Computed values

InGa3S4 in P3m1
functional: HSE06@PBE
calculated energy band gap: 1.97 eV

tetragonal HfSnO₄ in #115, at the lattice parameters of HfTiO₄
functional: HSE06
calculated energy band gap: 3.56 eV

hexagonal Ga₂TeSe in #187, -3% (0001) biaxial strain
functional: PBEsol+D3(BJ)
calculated energy band gap: 0.54 eV
measured: GaTe0.5Se0.5 (alloy, monoclinic, C2/m): band gap = 1.8 eV (nanostructure, photoluminescence)

tetragonal ZrO₂ (zirconia) in #137, ε_[001] = -1%, uniaxial
functional: HSE06@PBE
calculated energy band gap: 6.00 eV
measured: unstrained ZrO2 (tetragonal, P42/nmc): band gap = 5.8 eV